Na4 S1 Se1 (Pmmn), periodic 2/2 multilayer
functional: r²SCAN+D3(BJ)
mean electron mass: 0.28 electron masses

Ba2 Rh1 (P-3m1)
functional: HSE06
bulk modulus: 11 GPa

As1 Be2 Ca1 P1 (I4mm)
functional: PET-OMAD-S (machine-learned potential)
volume: 16.1 Å³ per atom

beta-Nb2N
functional: GGA-PBEsol
energy of formation: -1.07 eV per atom
measured: formation enthalpy -255.6 kJ/mol (298.15 K, combustion bomb calorimetry)